- ordered Ge0.6Si0.4 [R3m]: DFT (PBE) lattice constant a 3.982 Å, lattice constant c 48.75 Å, density 4.078 g/cm³, mean distance to the nearest neighbour 2.422 Å
- SnAgLa3S7 [P6_3], constrained to the La3AgGeS7 lattice: DFT (r2SCAN) mean distance to the nearest neighbour 2.537 Å, mean distance from the Sn site to its 4 nearest neighbours 2.384 Å
- GaInO3 [Cm], (001) plane strained biaxially by +1.2%: DFT (PBEsol) energy relative to the unstrained cell 1.539 meV/atom, mean in-plane stress, positive in tension 2.043 GPa
- ordered PbS0.5Se0.5 [R-3m], ε_biax = +3% in the (11-20) plane, all other strains zero: PET-OMAD-S (machine-learned potential) (remark: without LO-TO splitting) highest zone-center phonon 170 cm⁻¹
- Ru (ruthenium metal): DFT (PBEsol) density of states within about 0.2 eV of the Fermi level 0.791 states/eV per atom, mean Fermi velocity 6.595 10⁵ m/s
- Si4CGe3 [Amm2]: DFT (PBEsol) (remark: doubtful) density of states within about 0.2 eV of the Fermi level 0.134 states/eV per atom
- ramsdellite MnO2 [Pnma]: DFT (PBE) largest spin moment on one atom 2.744 μB; vs measured: MnO2 (P42/mnm): ordered moment = 2.34 μB (for Mn)
- Zr2SnBaO6 [I-42m]: DFT (r2SCAN) volume 14.4 Å³ per atom
- PbTaSe2 [P-6m2], under 4 GPa pressure: DFT (r2SCAN) volume 23.3 Å³ per atom; vs measured: PbTaSe2 (P-6m2) at ambient pressure: volume = 23.96 Å³/atom (diffraction)
- Co8Pr3GdP8 [P4/mmm]: PBE+U formation energy -0.98 eV per atom
- ScCuPCl [R3m]: vdW-DF (remark: doubtful) density of states within about 0.2 eV of the Fermi level 0.918 states/eV per atom
- CsCl-type cesium auride, under 4 GPa pressure: DFT (r2SCAN) hole mass (harmonic mean over directions) 0.114 m_e
- Ca2BaAs2 [P-3m1]: DFT-LDA bulk modulus 42 GPa
- Sc2InN3 [I4/mmm], -0.5% biaxial strain in the (001) plane: DFT (PBE) lattice constant a 3.220 Å, lattice constant c 13.89 Å, density 5.692 g/cm³, mean distance to the nearest neighbour 2.238 Å, shortest distance from In to its first shell of neighbours 2.277 Å, longest distance from In to its first shell of neighbours 2.387 Å
- Ta4CN [P-3]: DFT (PBE) (remark: doubtful: it includes the strain energy of another functional's geometry) energy relative to the P31m order -5.679 meV/atom
- SnTiSr2O6 [I4/m]: DFT (PBE) (remark: doubtful) hole mass (harmonic mean over directions) 1.786 m_e
- cubic cobalt monoxide [Fm-3m]: PET-OMat-S (machine-learned potential) (remark: not the ground state) shear modulus (Hill average) 68.99 GPa, Young's modulus (Hill average) 181.3 GPa, elastic constant C11 259.2 GPa, elastic constant C12 114.6 GPa, elastic constant C44 66.86 GPa, Poisson's ratio (Hill average) 0.314; vs measured: shear modulus = 72 GPa (polycrystal, 298 K), Young's modulus = 170 GPa (before the drop near the Néel temperature), C11 = 261.23 GPa (single crystal, 298 K), C12 = 146.99 GPa (single crystal, 298 K), C44 = 83 GPa (single crystal, 298 K), Poisson's ratio = 0.332 (cubic, 293 K, polycrystal average from single-crystal data)
- PbZrSr2O6 [P4/mmm], constrained to the Sr2TiPbO6 lattice: hybrid DFT (HSE06) calculated smallest direct gap 3.203 eV
- ordered Sn0.1Si0.4Ge0.5 [R3m], uniaxial [0001] strain of +1.6%: GFN1-xTB (tight binding) volume 24.2 Å³ per atom
- Al2CuLi [P-3m1]: DFT (PBE) volume 19.4 Å³ per atom
- VTe2 (vanadium ditelluride), nanosheet: WC work function 4.60 eV
- NbMg14Ca [P-6m2]: DFT-LDA volume 21.7 Å³ per atom
- Sn2Hf4SiGeO16 [P-4m2]: DFT (PBE) calculated band gap 3.31 eV
- CaBaAsI [Pmm2]: PET-OMat-S (machine-learned potential) (remark: without LO-TO splitting) highest zone-center phonon 222 cm⁻¹